{"formula": "monoclinic C12H8AgN5O3", "sg": "#5", "case": "at 1 GPa", "xc": "rVV10", "m_h* (harmonic average over directions) [m_e]": 3.635}
{"formula": "tetragonal La2TiN2S2", "sg": "#139", "xc": "r2SCAN", "remark": "doubtful", "conduction-band effective mass [m_e]": 0.28}
{"formula": "trigonal CsCaBiBr6", "sg": "#163", "xc": "PBEsol", "m_h* (harmonic average over directions) [m_e]": 7.968}
{"formula": "rhombohedral Re3SnS4Te4", "sg": "#160", "xc": "MS0", "remark": "doubtful: it includes the strain energy of another functional's geometry", "ΔE_f [eV per atom]": -0.2}
{"formula": "BaScAgTe3", "sg": "Cmcm", "xc": "PBEsol", "bulk modulus B_0 [GPa]": 43}
{"formula": "tetragonal NaLiZnTe2", "sg": "#119", "xc": "PET-OMAD-S (machine-learned potential)", "remark": "doubtful: the cell is unstable against strain in DFT", "elastic tensor component C11 [GPa]": 59.29, "elastic tensor component C12 [GPa]": 6.00, "elastic tensor component C13 [GPa]": 10.34, "elastic tensor component C33 [GPa]": 50.68, "elastic tensor component C44 [GPa]": -7.89}
{"formula": "monoclinic TaNb2PO10", "sg": "#8", "case": "at 8 GPa", "xc": "PET-OMat-S+D3(BJ) (machine-learned potential)", "mean atomic volume [Å^3/atom]": 11}
{"formula": "tetragonal U2Rh2Sn", "sg": "#127", "case": "under biaxial strain of +4.5% in the (001) plane", "experiment": "unstrained U2Rh2Sn (P4/mbm): ordered moment = 0.5 μB (single crystal, for U, single-crystal neutron diffraction)", "xc": "PBEsol", "spin polarization P close to the Fermi level [%]": 60.26, "max. atomic spin moment m_s [μB]": 1.211, "ΔE vs. the undeformed cell [meV/atom]": 35.02, "⟨σ_∥⟩ (tension positive) [GPa]": 6.335}